niobium nitride [Fm-3m, No. 225]
functional: AM05
mean atomic volume: 10.5 A^3/atom
expt.: volume = 10.47 Å³/atom (diffraction)

B2 FeCo [Pm-3m]
functional: DFT-PBEsol
mean atomic volume: 11.0 A^3/atom
expt.: volume = 11.66 Å³/atom (diffraction)

cesium tellurium chloride [Fm-3m, No. 225], at 1 GPa
functional: DFT-PBEsol
mean atomic volume: 29.2 A^3/atom
expt.: Cs2TeCl6 (Fm-3m) at ambient pressure: volume = 31.65 Å³/atom (diffraction)

Sn2SSe [R-3m, No. 166], R-3m order with 25% unlike pairs
functional: PET-OMAD-S (machine-learned potential)
mean atomic volume: 24.9 A^3/atom

CoPt2Ni [Cmmm, No. 65]
functional: PET-OMat-S (machine-learned potential)
mean atomic volume: 13.4 A^3/atom

In4P3As [R-3m, No. 166], -1.6% biaxial strain in the (10-10) plane
functional: GFN1-xTB (tight binding)
mean atomic volume: 19.6 A^3/atom

Mg2SSe [R-3m, No. 166], -1.2% biaxial strain in the (11-20) plane
functional: PET-OMat-S (machine-learned potential)
mean atomic volume: 19.0 A^3/atom

zirconium tetrachloride [P2/c, No. 13], -0.75% biaxial strain in the (010) plane
functional: PET-OMat-S+D3(BJ) (machine-learned potential)
mean atomic volume: 27.4 A^3/atom
expt.: unstrained ZrCl4 (P2/c): volume = 27.82 Å³/atom (diffraction)

nickel(II) sulfide [Fm-3m, No. 225]
functional: DFT-PBEsol
mean atomic volume: 12.6 A^3/atom
expt.: NiS (R3m): volume = 13.96 Å³/atom (diffraction)

Li8SiGeO8 [Amm2, No. 38], -1.6% uniaxial strain along [010]
functional: DFT-PBEsol
mean atomic volume: 9.2 A^3/atom

T′-phase lanthanum cuprate
functional: DFT-PBEsol
mean atomic volume: 14.0 A^3/atom
expt.: La2CuO4 (Cmce): volume = 13.58 Å³/atom (diffraction)

MgZn3O4 [Cm, No. 8], +1% uniaxial strain along [001]
functional: SevenNet-0 (machine-learned potential)
mean atomic volume: 12.4 A^3/atom